Calculated properties

At the GFN1-xTB (tight binding) level, SnSi<sub>3</sub> [R3m] (+1.5% biaxial strain in the (0001) plane) shows an energy difference ΔE with respect to the unstrained lattice of 4.571 meV per atom and an average in-plane stress (tensile positive) of 2.008 GPa.
According to DFT (LDA), Ta<sub>2</sub>Mo<sub>2</sub>S<sub>7</sub>Se [P3m1] (remark: doubtful) has an average DOS within approximately ±0.4 eV of the Fermi level of 0.331 states/eV per atom.
At the PET-MAD-S 1.6 (machine-learned potential) level, GeF<sub>2</sub> (germanium difluoride) [P2<sub>1</sub>2<sub>1</sub>2<sub>1</sub>] shows a V/N of 16.7 Å³ per atom. Experimentally, GeF2 (P212121) has a volume of 16.73 Å³/atom (diffraction).
At the HSE06@PBE level, In<sub>3</sub>GaO<sub>6</sub> [R3] shows a calculated direct band gap of 3.038 eV.